Computed values

compound	space group	case	method	ΔE_f [eV per atom]	measured
CrSbF8	C2221	-	r2SCAN+U	-2.67	-
Zn(OH)2·H2O	Pna21	-	r2SCAN+rVV10	-1.19	-
CaBeIrO5	C2/c	-	DFT-r2SCAN	-1.93	-
Pr2MgO4	Cmce	-	DFT-PBEsol	-3.12	-
Fe4Ni5Ge3	I-4m2	-	DFT-PBEsol	-0.17	-
Mg2MnCu3	R-3m	-	DFT-r2SCAN	-0.05	-
MgCrP2O7	P-1	-	r2SCAN+U	-2.51	-
MgFeSi2O6	I4/m	-	r2SCAN+U	-2.75	MgFeSi2O6 (hypersthene, Pbca): formation enthalpy = -658.6 kcal/mol
KNiAlF6	C2/m	-	r2SCAN+rVV10	-3.19	-
YB12	Fm-3m	-	DFT-PBE	-0.25	-
AcAu2	C2/m	NSP calculation	DFT-r2SCAN	-0.88	-
VPt3	Pm-3m	NSP calculation	DFT-PBE	-0.39	VPt3 (I4/mmm): formation enthalpy = -110 kJ/mol, or -0.284 eV/atom (direct synthesis calorimetry at 1473 K)